Task: estimate the GGA-PBE result for RbKF<sub>2</sub> [P4/mmm, tetragonal].
Answer: volume 21.9 Å³ per atom

As measured, unstrained NaIn (Fd-3m) has a volume of 24.63 Å³/atom (diffraction).
Task: estimate the MACE-MPA-0 (machine-learned potential) result for NaTl-type NaIn ((001)-plane biaxial strain: +1.2%).
Answer: volume 26.0 Å³ per atom

In the lab, CdO (Fm-3m) shows a volume of 12.95 Å³/atom (diffraction).
Q: What does GGA-PBE give for B1 cadmium monoxide?
A: The volume is 13.5 Å³ per atom.

Task: estimate the PET-MAD-S 1.6 (machine-learned potential) result for Mg<sub>3</sub>ZnO<sub>4</sub> [Pm-3m, cubic].
Answer: volume 9.4 Å³ per atom

Experimentally, unstrained MgAl2C2 (P-3m1) has a volume of 11.49 Å³/atom (298 K, diffraction).
Task: estimate the GGA-PBEsol result for T2-MgAl<sub>2</sub>C<sub>2</sub> [P-3m1, trigonal] ((11-20)-plane biaxial strain: -1.6%).
Answer: volume 11.1 Å³ per atom

As measured, YGa2 (P6/mmm) has a volume of 21.10 Å³/atom (diffraction).
Task: estimate the PET-OMAD-S (machine-learned potential) result for YGa<sub>2</sub> [P6/mmm, hexagonal].
Answer: volume 20.2 Å³ per atom

Q: What does GGA-PBE give for W2Ta [I4/mmm]?
A: The volume is 16.6 Å³ per atom.

Experimentally, TiB2 (P6/mmm) has a volume of 8.55 Å³/atom (diffraction).
Q: What does GGA-PBEsol give for hexagonal titanium diboride?
A: The volume is 8.4 Å³ per atom.

Q: What does r²SCAN give for InBNSb [R3m, rhombohedral]?
A: The volume is 17.3 Å³ per atom.

Experimentally, TaC (Fm-3m) has a volume of 11.04 Å³/atom (diffraction).
Task: estimate the r²SCAN result for B1 tantalum(IV) carbide.
Answer: volume 11.1 Å³ per atom

Q: What does GGA-PBEsol give for TiAgCuAl [P4mm]?
A: The volume is 14.7 Å³ per atom.

Task: estimate the LDA result for zinc-blende BeSe [F-43m] (at 8 GPa).
Answer: volume 15.2 Å³ per atom

Experiment gives ScAs (Fm-3m) a volume of 20.39 Å³/atom (diffraction).
Task: estimate the GGA-PBE result for rock-salt scandium monoarsenide.
Answer: volume 20.7 Å³ per atom

In experiments on Na2HgO2 (I4/mmm), the volume is 15.49 Å³/atom (diffraction).
Task: estimate the r²SCAN result for Na<sub>2</sub>HgO<sub>2</sub> [I4/mmm, tetragonal].
Answer: volume 15.2 Å³ per atom

Measurements on LaB6 (Pm-3m) find a volume of 10.26 Å³/atom (diffraction).
Q: What does GGA-PBE give for LaB<sub>6</sub> (lanthanum hexaboride) [Pm-3m, cubic]?
A: The volume is 10.2 Å³ per atom.

Q: What does Stillinger-Weber (force field) give for Zn2SeTe [P-4m2] (-1.2% biaxial strain in the (001) plane)?
A: The volume is 25.4 Å³ per atom.

Experiment gives NaCl (Fm-3m) a volume of 21.99 Å³/atom (293 K, diffraction).
Task: estimate the LDA result for rock-salt NaCl [Fm-3m].
Answer: volume 20.6 Å³ per atom

Q: What does PET-OMAD-S (machine-learned potential) give for BaCaS<sub>2</sub> [P4/mmm, tetragonal]?
A: The volume is 27.8 Å³ per atom.

Measurements on BAs (F-43m) find a volume of 13.63 Å³/atom (diffraction).
Q: What does optB88-vdW give for cubic boron monoarsenide [F-43m, cubic]?
A: The volume is 14.0 Å³ per atom.

Task: estimate the GGA-PBE result for NaTaN2 [R-3m].
Answer: volume 12.2 Å³ per atom

Q: What does r²SCAN give for TiTaNb<sub>2</sub> [P4mm, tetragonal]?
A: The volume is 17.8 Å³ per atom.

Q: What does LDA give for CdHgTe<sub>2</sub> [R3m, rhombohedral]?
A: The volume is 32.9 Å³ per atom.

Task: estimate the optB86b-vdW result for W<sub>3</sub>Mo<sub>2</sub> [R-3m, rhombohedral].
Answer: volume 15.7 Å³ per atom

As measured, YS (Fm-3m) has a volume of 20.65 Å³/atom (diffraction).
Q: What does r²SCAN give for NaCl-type yttrium monosulphide?
A: The volume is 21.1 Å³ per atom.